## BaAg<sub>2</sub>C<sub>2</sub>O<sub>6</sub> (P-3, trigonal), using the PbAg<sub>2</sub>C<sub>2</sub>O<sub>6</sub> cell parameters
rev-vdW-DF2 results
electron effective mass: 0.70 electron masses

## NbMnIrAl (F-43m, cubic)
OFR2 results
volume: 14 Å³ per atom

## Zr<sub>2</sub>Fe<sub>2</sub>GeSb (I-42d, tetragonal)
MACE-MPA-0 (machine-learned potential) results
volume: 18 Å³ per atom

## ordered Ba<sub>0.5</sub>Sr<sub>0.5</sub>O<sub>2</sub> (C2/m, monoclinic), at 12 GPa
DFT-HSE06 results
calculated band gap: 4.1 eV

## Nb4Ru2Mo3 (P-3m1)
PET-OMat-S (machine-learned potential) results
bulk modulus: 225 GPa

## MgY<sub>3</sub>Al<sub>2</sub> (P4/mmm, tetragonal)
DFT-r2SCAN results
bulk modulus: 58 GPa

## CuBiTe2 (I-42d)
SevenNet-0 (machine-learned potential) results
bulk modulus: 38 GPa

## SrLaAgSe<sub>3</sub> (C2/m, monoclinic)
DFT-PBEsol results
hole mass (harmonic mean over directions): 0.325 m_e

## tetragonal diplatinum silicide, (100)-plane biaxial strain: +3.6%, cell clamped out of plane
DFT-r2SCAN results
density of states within about 0.2 eV of the Fermi level: 0.244 states/eV per atom
mean Fermi velocity: 11.09 10⁵ m/s
energy relative to the unstrained cell: 53.39 meV/atom
mean in-plane stress, positive in tension: 13.93 GPa

## Fe<sub>2</sub>PtAl<sub>3</sub> (P4/mmm, tetragonal), +2% [100] uniaxial strain, lateral dimensions fixed
PBEsol+DMFT results
calculated band gap: 0.0 eV

## Sr<sub>2</sub>HfNiO<sub>6</sub> (P4/mmm, tetragonal), biaxial ε<sub>∥</sub> = -0.75%, (110) plane
DFT (LDA) results
calculated band gap: 0.0 eV

## Y2SeO6 (I-42m)
rMS-RPBEl results
formation energy: -2.2 eV per atom

## wurtzite magnesium sulfide (P6<sub>3</sub>mc, hexagonal)
optB86b-vdW results
volume: 23 Å³ per atom
lab value: MgS (Fm-3m): volume 17.61 Å³/atom (diffraction)

## barium titanium selenide (P4mm, tetragonal)
SOGGA results
volume: 25 Å³ per atom

## AgPtB (P-3m1, trigonal), -3% [11-20] uniaxial strain, lateral dimensions fixed
r2SCAN+D3(BJ)-ATM+SOC results
remark: doubtful: the cells may differ in a second way, such as a distortion that only some of them made, so their differences needn't come from the stated change
density of states within about 0.4 eV of the Fermi level: 0.353 states/eV per atom

## MgO (Pm-3m)
DFT-HSE06 results
calculated band gap: 4.2 eV
lab value: MgO (Fm-3m): band gap 7.8 eV

## RuRhFe<sub>2</sub>P<sub>4</sub> (Pm, monoclinic)
DFT-r2SCAN results
largest spin moment on one atom: 0.790 μB

## Mn2CoPd3 (Cmmm)
SevenNet-l3i5 (machine-learned potential) results
formation energy: -0.1 eV per atom

## Hf<sub>3</sub>V<sub>3</sub>GeSi<sub>2</sub> (P-62m, hexagonal)
PBEsol+DMFT results
largest lasting moment of a d shell in the paramagnet: 0.855 μB
largest instantaneous moment of a d shell: 2.065 μB
mass enhancement of the quasiparticles: 1.727

## xenon (Im-3m, cubic)
SCAN results
calculated band gap: 6.9 eV
lab value: Xe (solid, Fm-3m): band gap 9.3 eV (55 K)

## LuSbO4 (P21/c)
r2SCAN-L results
calculated band gap: 2.8 eV

## PdSi<sub>3</sub> (Pmmn, orthorhombic)
DFT-PBEsol results
volume: 15 Å³ per atom

## WNb<sub>2</sub>S<sub>6</sub> (P-6m2, hexagonal), at 1.5 GPa
r2SCAN+D3(BJ) results
density of states within about 0.2 eV of the Fermi level: 0.561 states/eV per atom

## Ca<sub>5</sub>Se<sub>2</sub>I<sub>6</sub> (C2/m, monoclinic)
DFT-HSE06 results
calculated band gap: 3.7 eV

## PbMoF6 (P312)
DFT-r2SCAN results
density: 5.087 g/cm³
mean distance to the nearest neighbour: 2.028 Å
lattice constant a: 5.381 Å
lattice constant c: 5.430 Å
shortest distance from Pb to another atom: 2.460 Å

## Rh<sub>3</sub>Zn (Imm2, orthorhombic), biaxial ε<sub>∥</sub> = -0.75%, (100) plane
PET-MAD-S 1.6 (machine-learned potential) results
energy relative to the unstrained cell: 1.844 meV/atom
mean in-plane stress, positive in tension: -2.955 GPa

## CuCo<sub>5</sub> (Cmmm, orthorhombic)
HISS results
volume: 12 Å³ per atom

## BiNi2GaO6 (R3)
SCAN+rVV10 results
remark: doubtful
formation energy: -1.4 eV per atom

## NaSnCl3 (Cm)
DD-r2SCANH results
calculated band gap: 5.0 eV

## GdAsO4 (I41/a), on the lattice of GdTaO4
DFT-HSE06 results
remark: doubtful
hole mass (harmonic mean over directions): 1.980 m_e

## CsYHgSe<sub>3</sub> (Cmcm, orthorhombic), uniaxially strained by +0.75% along [010]
rSCAN results
calculated smallest direct gap: 1.818 eV
lab value: unstrained CsYHgSe3 (Cmcm): band gap 2.54 eV (single crystal, (001) face, single-crystal optical absorption)

## Na<sub>2</sub>ScInCl<sub>6</sub> (R3, rhombohedral), +2.25% [1-100] uniaxial strain, lateral dimensions fixed
MACE-MPA-0 (machine-learned potential) results
energy relative to the unstrained cell: 1.188 meV/atom
uniaxial stress, positive in tension: 0.577 GPa